Computed values

According to PBEsol, a 2D slab of FePTe3 (uniaxial strain εyy = +1%, y in-plane and ⊥ shortest lattice vector) (remark: doubtful: the gap is so narrow that the bands may be crossed or inverted) has a calculated band gap of 0.05 eV.

According to HSE06@PBE, ordered Ge0.5Si0.5O2 (space group P2_1, No. 4) (biaxially strained by +0.8% in the (001) plane) has a calculated band gap of 6.09 eV.

At the PBE level, MgCr4O8 (space group F-43m, No. 216) (biaxially strained by -1% in the (001) plane) shows a calculated band gap of 0.00 eV.

At the HSE06@PBE level, ZnSiN2 (zinc silicon nitride) (space group R3m, No. 160) (biaxially strained by -0.8% in the (0001) plane) shows a calculated band gap of 2.28 eV.

At the PBE level, a 2D slab of Ti4S4Te3Se shows a calculated band gap of 0.00 eV.

According to PBE, Li2TaNbO6 (space group R3, No. 146) (-4.5% strain applied along the [11-20] axis) has a calculated band gap of 3.42 eV.

At the HSE06@PBE level, AgBiTa2O7 (space group P4/mmm, No. 123) shows a calculated band gap of 3.02 eV.

At the PBE level, cubic calcium titanium oxide shows a calculated band gap of 1.98 eV. As measured, CaTiO3 (Pnma) has a band gap of 3.4 eV (single crystal).